Formula & Space group & System & Theory & Remark & Result & experimental value \\
\hline
TaSn3Te5SSe2 & Pm & - & DFT-LDA & doubtful: it includes the strain energy of another functional's geometry & mixing enthalpy with respect to Pm TaSn$_{3}$S$_{6}$Se$_{2}$ and Pm TaSn$_{3}$Te$_{6}$Se$_{2}$ -12.70 meV per atom & - \\
tetragonal Hf$_{5}$PtZn$_{4}$(101) surface & P4/mmm & slab thickness = 6.5 Å & hybrid DFT (HSE06) & - & work function Φ 4.02 eV & - \\
Sr2Cu & I4/mmm & (101) surface, 11.0 Å film & r²SCAN+D3(BJ) & - & work function Φ 2.60 eV & - \\
RbNiInCl6(11-20) surface & P312, No. 149 & 9.5 Å slab & DFT (PBEsol) & - & EA 5.43 eV & - \\
MoRh3Al2 & P4/mmm & - & optPBE-vdW & - & near-Fermi-level density of states (DOS, window half-width ≈ 0.4 eV) 0.458 states/eV per atom & - \\
monoclinic ordered CuTe$_{0.5}$Se$_{1.5}$(010) surface & Cc & slab thickness = 5.7 Å & PET-OMat-S (machine-learned potential) & - & surface energy γ 0.14 J m⁻² & - \\
tetragonal ordered Sr$_{0.8}$Ca$_{0.2}$Te & I4/mmm & - & hybrid DFT (HSE06) & - & E$_{f}$ -1.93 eV per atom & - \\
orthorhombic Pd$_{6}$NiIn$_{5}$ & Immm & - & hybrid DFT (HSE06) & - & near-Fermi-level density of states (DOS, window half-width ≈ 0.4 eV) 0.365 states/eV per atom & - \\
hexagonal Au$_{6}$AgSn & P-6m2 & neutral H interstitial, 24-atom simulation cell, with respect to the elemental phases & SOGGA11 & doubtful: it includes the strain energy of another functional's geometry & energy of formation 1.05 eV & - \\
tetragonal Pt$_{4}$Ni & I4/m & neutral Ni vacancy, 30 atoms per supercell & DFT (PBEsol) & - & near-Fermi-level density of states (DOS, window half-width ≈ 0.4 eV) 1.512 states/eV per atom; spin polarisation near the Fermi level -12.39 %; net magnetic moment of the simulation cell (spin only) 4.695 Bohr magnetons; maximum site-projected spin moment 0.539 Bohr magnetons & - \\
rhombohedral CuAlF$_{6}$(11-20) surface & R-3 & slab thickness = 4.8 Å & vdW-DF2 & - & VBM depth below vacuum 10.35 eV & - \\
La2PdNi3Ga4 & P-4m2 & neutral Ni-on-La antisite, 30-atom cell & DFT (r2SCAN) & - & avg. 1NN radial relaxation around the defect (+ outward, − inward) -0.044 Å; largest displacement of a host atom 0.160 Å & - \\
orthorhombic CsPbI$_{3}$ (caesium lead iodide) & Cmcm & (110) facet, slab thickness = 9.0 Å & HSE12s & - & VBM depth below vacuum 6.11 eV & CsPbI3 (orthorhombic perovskite, Pnma): ionisation energy = 6.25 eV (film, UPS with fitted band onset) \\
monoclinic Bi$_{2}$Sb$_{2}$S$_{2}$TeSe$_{3}$ & Cm & - & rev-vdW-DF2 & - & average distance from Te to its 3 nearest neighbors 3.139 Å; average distance from Se to its 3 nearest neighbors 2.914 Å & - \\
tetragonal BaSr$_{2}$Sc$_{2}$O$_{6}$(101) surface & I4/mmm & slab thickness = 4.0 Å & hybrid DFT (HSE06) & - & VBM depth below vacuum 5.36 eV & - \\
Ti3Fe4Ga & P4/mmm & - & DFT (PBEsol) & without LO-TO splitting & maximum zone-center phonon frequency (no LO-TO splitting) 383 cm-1 & - \\
monoclinic YIn$_{2}$SnSe$_{4}$ & P2/m & neutral Sn-on-In antisite defect (site 1 of 2), 32-atom simulation cell, with respect to the elemental phases & DFT (PBEsol) & - & energy of formation -0.20 eV & - \\
NiAl7 & Fm-3m & Sn substituting for Al (next to 12 Al), 1 in 28 & hybrid DFT (HSE06) & - & near-Fermi-level density of states (DOS, window half-width ≈ 0.4 eV) 0.342 states/eV per atom & - \\
tetragonal Ca$_{4}$Pd$_{2}$N(100) surface & I4/mmm & slab thickness = 4.7 Å & rev-vdW-DF2 & - & work function Φ 2.79 eV & - \\
RhNiCu2 & I-4m2 & (100) surface, 7.3 Å film & DFT (r2SCAN) & - & near-Fermi-level density of states (DOS, window half-width ≈ 0.2 eV) 0.834 states/eV per atom; spin polarisation near the Fermi level -48.07 %; maximum site-projected spin moment 0.931 Bohr magnetons & - \\
cubic NbMoCr$_{4}$ & F-43m & neutral Cr vacancy, 24-atom simulation cell, with respect to the elemental phases & hybrid DFT (HSE06) & doubtful: it includes the strain energy of another functional's geometry & energy of formation 1.40 eV & - \\
trigonal Ti$_{6}$GaSn$_{2}$ & P31m & neutral Sn vacancy, 27 atoms per supercell & DFT (PBEsol) & - & near-Fermi-level density of states (DOS, window half-width ≈ 0.4 eV) 1.139 states/eV per atom & - \\
SrZn2P2 & I4/mmm & (101) surface, 11.2 Å film & PBEsol+U & doubtful: it includes the strain energy of another functional's geometry & surface energy γ 0.72 J m⁻² & - \\
hexagonal Cr$_{4}$GeC$_{2}$As & P-6m2 & - & PET-OMat-S (machine-learned potential) & - & lowest optical phonon frequency at Γ (imaginary shown as negative) 92.26 cm-1 & - \\
MnNiSTe & R3m & neutral Mn-on-Te antisite, 28-atom cell & PBEsol+DMFT & - & largest persistent d-electron local moment in the paramagnet 4.329 Bohr magnetons; maximum short-time (τ = 0) d-shell moment 4.387 Bohr magnetons & - \\
cubic SrGeF$_{6}$ (strontium hexafluorogermanate) & Fm-3m & (001) facet, slab thickness = 12.6 Å & WC & - & VBM depth below vacuum 8.55 eV & - \\
rhombohedral LaPt$_{4}$Zn$_{2}$Al(10-10) surface & R-3m & slab thickness = 3.7 Å & hybrid DFT (HSE06) & - & computed energy band gap 0.00 eV & - \\
rhombohedral HfW$_{2}$C$_{2}$ & R-3m & neutral native W interstitial, 35-atom simulation cell, with respect to the elemental phases & DFT (PBEsol) & - & energy of formation 7.00 eV & - \\
Li3NbO4 & P2/c & Pb substituting for Li (site 2 of 3), 1 in 12 & DFT (PBEsol) & - & substitutional energy 5.95 eV & - \\
cubic RuIr$_{7}$ & Fm-3m & neutral Ru-on-Ir antisite defect (next to 12 Ir), 32 atoms per supercell & DFT (r2SCAN) & - & near-Fermi-level density of states (DOS, window half-width ≈ 0.4 eV) 0.917 states/eV per atom & - \\
trigonal NbS (niobium(II) sulfide) & P3m1 & S-site B, sublattice concentration 1/18 & GAM & doubtful: it includes the strain energy of another functional's geometry & substitutional energy -0.31 eV & - \\
orthorhombic Ni$_{6}$Cu$_{5}$Al(001) surface & Immm & slab thickness = 5.3 Å & DFT (r2SCAN) & - & surface energy γ 2.20 J m⁻² & - \\